DFT results

Task: estimate the HSE06+D3 result for ZrSe2O6 (P-3m1, no. 164) (remark: doubtful: it relaxed to a cell whose proportions differ from the given one's by over 8%).
Answer: average volume per atom 17.1 Å^3/atom

Q: What does mBEEF give for NiCu2 (P-3m1, no. 164)?
A: The average volume per atom is 11.0 Å^3/atom.

Task: estimate the HISS result for TaWC2 (Imm2, no. 44).
Answer: average volume per atom 10.7 Å^3/atom

Measurements on C6H4N2O (P21/c) at ambient pressure find a volume of 10.66 Å³/atom (295 K, diffraction).
Q: What does r2SCAN+D3(BJ) give for C6H4N2O (P21/c, no. 14) (0.5 GPa)?
A: The average volume per atom is 9.8 Å^3/atom.

Q: What does DFT-HSE06 give for ordered Ag2CdSi0.5Ge0.5Se2Te2 (C2, no. 5)?
A: The average volume per atom is 29.2 Å^3/atom.

Q: What does DFT-HSE06 give for SrSnTi2O6 (R3, no. 146)?
A: The average volume per atom is 14.5 Å^3/atom.

Task: estimate the DFT-PBEsol result for ordered Cd0.5Zn0.5SnO2 (Cmmm, no. 65).
Answer: average volume per atom 14.1 Å^3/atom

Q: What does DFT-r2SCAN give for Fe2CoGe (F-43m, no. 216)?
A: The average volume per atom is 11.6 Å^3/atom.

Q: What does rev-vdW-DF2 give for Xe (Fm-3m, no. 225)?
A: The average volume per atom is 59.9 Å^3/atom.

Task: estimate the DFT-r2SCAN result for Nb5V2 (I4/mmm, no. 139) (ε_biax = -1.2% in the (001) plane).
Answer: average volume per atom 16.5 Å^3/atom

As measured, unstrained P (Cmce) has a volume of 19.03 Å³/atom (293 K, diffraction).
Task: estimate the PET-OMAD-S+D3(BJ) (machine-learned potential) result for P (R-3m) (+1.2% uniaxial strain along [0001]).
Answer: average volume per atom 19.4 Å^3/atom

Task: estimate the DFT-HSE06 result for B2 IrAl (ε_biax = +1.5% in the (111) plane).
Answer: average volume per atom 13.6 Å^3/atom